First-principles data

GaTe in R3m, no. 160; PET-MAD-S 1.6+D3(BJ) (machine-learned potential); volume: 30.3 Å³ per atom; vs experiment: GaTe (C2/m): volume 29.94 Å³/atom (diffraction)
B2 CoFe in Pm-3m, no. 221; DFT-PBE; volume: 11.5 Å³ per atom; vs experiment: volume 11.66 Å³/atom (diffraction)
In4AsSb3 in P-43m, no. 215; PBE+D3(BJ); volume: 33.4 Å³ per atom
In4Sc7YN12 in I4mm, no. 107; DFT-PBEsol; volume: 11.9 Å³ per atom
GaAlS3 in R3c, no. 161; PET-OMat-S (machine-learned potential); volume: 18.1 Å³ per atom
MgO in Fm-3m; DFT-PBE; volume: 9.6 Å³ per atom; vs experiment: volume 9.35 Å³/atom (300 K, diffraction)
VW3O8 in Cm, no. 8; DFT-PBEsol; volume: 11.7 Å³ per atom
Ba3SrH6N2Se12 in P-6; DFT-PBE; volume: 24.4 Å³ per atom
Cd2SrAs2 in P-3m1, no. 164; DFT-PBEsol; volume: 25.1 Å³ per atom
AlGa3P3As in R3m, no. 160; PET-OMAD-S (machine-learned potential); volume: 20.8 Å³ per atom
W3Mo in Fm-3m, no. 225; EAM (force field); volume: 15.9 Å³ per atom
CdO in Fm-3m; DFT (r2SCAN); volume: 13.2 Å³ per atom; vs experiment: volume 12.94 Å³/atom (diffraction)